Computed values

[DFT-PBE] high-temperature clinopyroxene CrLiSi2O6, spin-restricted: volume = 10.1 Å³ per atom; vs expt.: CrLiSi2O6 (C2/c): volume = 10.15 Å³/atom (335 K, diffraction)
[DFT-PBEsol] TiZrN2 (P-6m2, no. 187), +0.75% (0001) biaxial strain (remark: without LO-TO splitting): highest zone-center phonon = 676 cm⁻¹
[DFT (LDA)] AlIn2As2Sb (Imm2, no. 44), uniaxial [001] strain of -2%: lattice constant a = 4.303 Å, lattice constant b = 4.329 Å, lattice constant c = 17.76 Å, density = 5.301 g/cm³, mean distance to the nearest neighbour = 2.575 Å, shortest distance from As to its first shell of neighbours = 2.496 Å
[DFT-PBE] YSc2InN4 (I-4m2): elastic Debye temperature = 639.5 K
[rev-vdW-DF2] GaCsO2 (P4/mmm, no. 123): density of states within about 0.2 eV of the Fermi level = 0.217 states/eV per atom, mean Fermi velocity = 3.039 10⁵ m/s
[DFT (LDA)] AgBSi (P63/mmc, no. 194), under 5 GPa: calculated band gap = 0.00 eV
[PET-OMat-S (machine-learned potential)] WNb3O8 (Immm, no. 71), uniaxial [010] strain of -0.5%: volume = 12.3 Å³ per atom
[DFT-PBE] Ag3Pd3Fe2 (P4mm, no. 99): spin polarisation near the Fermi level = -72.03 %, largest spin moment on one atom = 3.211 μB
[DFT (LDA)] PtVTe4 (P2/m, no. 10): density of states within about 0.2 eV of the Fermi level = 0.658 states/eV per atom, spin polarisation near the Fermi level = 47.30 %, largest spin moment on one atom = 1.409 μB
[DFT-PBE] K4SbTaO6 (P3, no. 143), uniaxial [0001] strain of -4.5%: lattice constant a = 6.137 Å, lattice constant c = 6.292 Å, density = 4.492 g/cm³, mean distance to the nearest neighbour = 2.187 Å, shortest distance from K to its first shell of neighbours = 2.542 Å, longest distance from K to its first shell of neighbours = 3.569 Å
[PET-OMat-S+D3(BJ) (machine-learned potential)] BeZnSe2 (P3m1), +3% shear strain between [0001] and [11-20]: energy relative to the unstrained cell = 1.850 meV/atom, shear stress = 0.981 GPa
[mBJ] Zn7S4Se3 (R3m, no. 160), +2.4% (0001) biaxial strain: calculated band gap = 2.93 eV
[DFT (LDA)] GeSi3C3Sn (P3m1, no. 156), -1% (0001) biaxial strain: density of states within about 0.4 eV of the Fermi level = 0.179 states/eV per atom
[PET-OMat-S (machine-learned potential)] ScYN2 (P2/m, no. 10): energy relative to the C2/m order = 24.82 meV/atom
[DFT (LDA)] Sn6Mn6Mg (P6/mmm, no. 191): density of states within about 0.4 eV of the Fermi level = 0.717 states/eV per atom, spin polarisation near the Fermi level = -25.48 %, largest spin moment on one atom = 2.259 μB; vs expt.: ordered moment = 2.32 μB (powder, for Mn, 2 K, neutron diffraction)
[GFN1-xTB (tight binding)] TiO2-II (Pbcn), -2% biaxial strain in the (100) plane (remark: doubtful: the result may have an error that comes from the set-up or the analysis): electron effective mass = 2.59 electron masses; vs expt.: unstrained TiO2 (anatase, I41/amd): electron mass = 1 m_e (smallest effective mass, slightly oxygen-deficient)